At the PBEsol level, RhZrLiSi in F-43m shows a volume of 14.4 Å³ per atom.
According to MACE-MPA-0 (machine-learned potential), Sb3InTe6 in R-3m (R-3m order with 17% unlike pairs) (remark: doubtful: it includes the strain energy of another functional's geometry) has a formation energy of -0.19 eV per atom.
At the rigid-ion Morse (force field) level, Zn<sub>4</sub>SiGeO<sub>8</sub> in C2/m shows a bulk modulus of 185 GPa.
According to mTASK, SrSbO<sub>3</sub> in C2/m has a calculated band gap of 1.57 eV.
According to LDA, Mo<sub>3</sub>V<sub>5</sub> in P4/mmm has a density of states within about 0.2 eV of the Fermi level of 1.046 states/eV per atom.
According to r2SCAN, low-temperature orthorhombic CuLa<sub>2</sub>O<sub>4</sub> (ε_[010] = +1.5%, uniaxial) has a volume of 13.7 Å³ per atom. In the lab, unstrained CuLa2O4 (Cmce) shows a volume of 13.63 Å³/atom (diffraction).
At the r²SCAN+rVV10 level, Co5CuAl4 in P4/mmm (at 10 GPa) shows a volume of 10.7 Å³ per atom.
According to PBEsol, Sn2ZnSb2 in P3m1 has a density of states within about 0.2 eV of the Fermi level of 0.464 states/eV per atom.